Computed values

According to DFT-PBEsol, Mg6Nb4O15F in Cm has a largest spin moment on one atom of 0.401 μB.
At the DFT (r2SCAN) level, Ni substituting for Pt in SrPt2GaAl in I-4m2 (1 in 10) shows a substitution energy of 1.62 eV.
According to hybrid DFT (HSE06), the (010) surface of ZrNb2C3 in Immm (9.0 Å film) (remark: doubtful: it includes the strain energy of another functional's geometry) has a surface energy of 1.52 J/m².
At the DFT (LDA) level, Se substituting for Te in Sn3AsTe2 in P-1 (1 in 12) shows a density of states within about 0.4 eV of the Fermi level of 0.433 states/eV per atom.
At the EAM (force field) level, a (1 1 0) slab of TiW3 in Fm-3m (slab thickness = 11.1 Å) shows a surface energy of 2.17 J/m².
At the DFT (r2SCAN) level, CsBeF3 in P2_12_12_1 shows a volume of 18.3 Å³ per atom. In experiments on CsBeF3 (Pnma), the volume is 18.54 Å³/atom (diffraction).
According to r2SCAN+D3(BJ)+SOC, a (0001) slab of hexagonal LaH3O3 in P6_3/m (slab thickness = 3.8 Å) has a theoretical smallest direct gap of 5.267 eV.
According to r2SCAN+D3(BJ), a (1 0 0) slab of BaAl2Te4 in P4/nbm (slab thickness = 12.7 Å) (remark: doubtful: it includes the strain energy of another functional's geometry) has a surface energy of 0.32 J/m².
At the DFT (r2SCAN) level, a (10-10) slab of AuCrTe2 in R-3m (slab thickness = 10.3 Å) shows a net moment of 0.79 μB per atom.
At the DFT-PBEsol level, a (10-11) slab of HfCu2 in P6/mmm (slab thickness = 20.1 Å) shows a density of states within about 0.2 eV of the Fermi level of 0.575 states/eV per atom.
According to DFT (r2SCAN), Ni substituting for Al in β-Al2TiO5 in Cmcm (25% Ni) has a lattice constant a of 3.615 Å, a lattice constant b of 9.312 Å, a lattice constant c of 9.765 Å, a mean distance from the doped site to its 6 nearest neighbours of 1.964 Å and a change in volume per atom of 1.226 %.
At the hybrid DFT (HSE06) level, Cd substituting for W in WB in C2/c (1 in 14) shows a substitution energy of 3.75 eV.
At the r2SCAN+rVV10 level, a (0 1 0) slab of SiC (carborundum) in Amm2 (slab thickness = 6.3 Å) shows a surface energy of 2.87 J/m². In experiments on SiC (hexagonal, P63mc), the mean surface energy is 3 J/m².
According to hybrid DFT (HSE06), the (010) surface of ZnTe in Pmmn (6.6 Å film) has an electron affinity of 3.37 eV. Experiment gives ZnTe (cubic, F-43m) an electron affinity of 3.5 eV.
According to DFT (LDA), a neutral vanadium antisite on the Mo site (next to 4 Ge, 8 Mo and 2 V) in VMo5Ge2 in P-4m2 (relative to the pure elements, supercell of 32 atoms) (remark: doubtful: it includes the strain energy of another functional's geometry) has a defect formation energy of -0.47 eV.
According to r2SCAN+rVV10, a neutral Si-on-Fe antisite (site 1 of 2) in LaFe2Si in R3m (32-atom cell) (remark: doubtful) has a net spin moment of the cell of 28.19 μB.